First-principles data

MgBeTe<sub>2</sub> (magnesium beryllium telluride) [I-42d, no. 122] by HSE06 with spin-orbit coupling => HSE06 linear spin-splitting constant α<sub>CBM</sub> 0.00 eV Å, Rashba contribution to the spin texture at the conduction band edge (HSE06) 0.00 %, valley splitting Δ<sub>v</sub> of the valence band edge at the HSE06 level 0.000 meV, HSE06 lowest direct band gap minus fundamental band gap, both including spin–orbit coupling 0.00 eV
purple plague (AuAl2) [Fm-3m] by r2SCAN => shear modulus of elasticity 45 GPa, E-modulus 119 GPa
half-Heusler TiPtSn [F-43m] by r2SCANh => heat of formation -1.00 eV atom⁻¹
Sr-La-Pd compound SrLaPd [Cmcm, no. 63], (010) surface by r2SCAN+rVV10 => surface energy 0.41 J/m^2
SnAg<sub>8</sub>Ge<sub>3</sub>Se<sub>4</sub>S<sub>8</sub> [Cm, no. 8] by r2SCANh => heat of formation -0.31 eV atom⁻¹
Ga<sub>2</sub>GeTe [I-42d, no. 122] by HSEsol => calculated smallest direct band-gap energy E<sub>g</sub>,dir 1.10 eV, density 5.45 g/cm^3, formation energy with respect to competing phases -15 meV/atom
InGeTe<sub>3</sub> [R-3, no. 148] by HSE06+D3 => heat of formation -0.24 eV atom⁻¹
SrCuScS<sub>3</sub> (strontium copper scandium sulfide) [Cmcm, no. 63] by an optimally tuned hybrid with spin-orbit coupling => calculated band gap 2.30 eV; vs experiment: band gap 2.24 eV (powder, diffuse reflectance)
Co<sub>3</sub>In<sub>2</sub>O<sub>8</sub> (cobalt indium oxide) [C2/m, no. 12], compare: mixture by LDA against the same mixture relaxed again => LDA energy relative to the mixture of competing phases 26 meV/atom
Zr<sub>5</sub>TaSi<sub>4</sub> (zirconium tantalum silicide) [P4/m, no. 83], (130) surface by r2SCAN => E<sub>vac</sub> − E<sub>F</sub> 3.94 eV
Tl3SbS3 [R3m] by the study of doping limits (r2SCAN+rVV10, against HSE06's band edges) => E<sub>CBM</sub> − E<sub>pin</sub> for n-type doping 0.32 eV
FeSb<sub>2</sub>Se<sub>4</sub> [C2/m, no. 12], (201) surface by r2SCAN+rVV10 => surface energy 0.37 J/m^2
Cs2Sn2Se5 [C2/c] by r2SCAN+rVV10 => bulk modulus 24 GPa
DyPdAuSi<sub>2</sub> (dysprosium palladium gold silicide) [I-4m2, no. 119], (101) surface by r2SCAN => surface energy 1.46 J/m^2
InNaGeSe<sub>4</sub> [P2<sub>1</sub>/c, no. 14] by r2SCAN+rVV10 => minimum energy separation to the next conduction band for states near the CBM 0.16 eV, effective electron mass m<sub>n</sub>* in the direction of lowest mass 0.24 m0, largest principal value of the conduction-band effective mass tensor 0.33 m0, energy separation between the CBM and the opposite-spin conduction band edge 0.00 eV, CB to CB+1 separation ΔE at the CBM k-point 0.25 eV, minimum splitting between the top two valence bands near the VBM 0.00 eV
TiV<sub>2</sub>O<sub>4</sub> (titanium vanadium oxide) [Cmmm, no. 65] by HSE06 => calculated band gap 1.63 eV
Rb2MgSiTe4 [I-42m] by the study of doping limits (r2SCAN+rVV10, against HSE06's band edges) => p-type Fermi-level pinning energy above the valence-band maximum 0.19 eV, E<sub>CBM</sub> − E<sub>pin</sub> for n-type doping 0.50 eV, max(n-type doping limit below CBM, p-type doping limit above VBM) 0.50 eV
Sc<sub>5</sub>ZrN<sub>4</sub> (scandium zirconium nitride) [C2/m, no. 12], (100) surface by BEEF-vdW, on RPBE's structures => adsorption energy ΔE_O calculated with the BEEF-vdW functional -4.08 eV
Sc-Ti-Ag compound Sc<sub>31</sub>TiAg<sub>32</sub> [Im-3m, no. 229] by r2SCAN => shear modulus of elasticity 32 GPa, E-modulus 85 GPa
KLiBi<sub>2</sub>S<sub>4</sub> (potassium lithium bismuth sulfide) [Cmcm, no. 63] by r2SCAN+rVV10 => total magnetic moment per atom 0.00 μ_B/atom
Rb<sub>2</sub>Ti<sub>4</sub>O<sub>9</sub> (rubidium titanium oxide) [C2/m, no. 12] by r2SCAN+U => V/N 14.0 Å³/atom
KBiS2 [R-3m], neutral Bi vacancy, Bi-rich by r2SCAN => defect formation energy 3.87 eV
CaHf<sub>2</sub>P<sub>3</sub> (calcium hafnium phosphide) [P6<sub>3</sub>/mmc, no. 194] by r2SCAN => V/N 20.0 Å³/atom
Sc-Ni-Ga compound ScNiGa [C2/m, no. 12] by r2SCAN, for its lowest face => specific surface energy 1.22 J/m^2, WF 3.45 eV
HfGa2-type Al<sub>2</sub>Ti by r2SCAN, from the Fermi surface => mean intraband plasma frequency 3.37 eV
W-Tc-Al compound W<sub>2</sub>Tc<sub>3</sub>Al [P4/mmm, no. 123] by r2SCAN => total magnetic moment per atom 0.00 μ_B/atom
LiGe2N3 [Cmc21] by the study of doping limits (r2SCAN+rVV10, against HSE06's band edges) => E<sub>CBM</sub> − E<sub>pin</sub> for n-type doping 0.51 eV, p-type Fermi-level pinning energy above the valence-band maximum 1.54 eV
Y-Co-In compound YCo<sub>2</sub>In [Pmma, no. 51] by r2SCAN => V/N 18.2 Å³/atom
Ni<sub>2</sub>FeO<sub>4</sub> (nickel iron oxide) [Fd-3m, no. 227] by r2SCAN => bulk modulus 206 GPa
Sm<sub>2</sub>BiO<sub>2</sub> (samarium bismuth oxide) [I4/mmm, no. 139] by r2SCAN+rVV10 => minimum plasma energy ħω_p over all directions 0.25 eV, largest principal plasma frequency 5.61 eV, ω<sub>p</sub>,a 5.61 eV, Drude plasma frequency for E ∥ b 5.61 eV, ω<sub>p</sub>,c 0.25 eV, rms Fermi velocity 11.61 10⁵ m/s
PtBi<sub>7</sub>Sb<sub>24</sub>Se<sub>48</sub> [P1, no. 1] by r2SCAN+rVV10 => total magnetic moment per atom 0.00 μ_B/atom
CuZr4S8 [F-43m] by r2SCAN => shear modulus of elasticity 32 GPa, E-modulus 83 GPa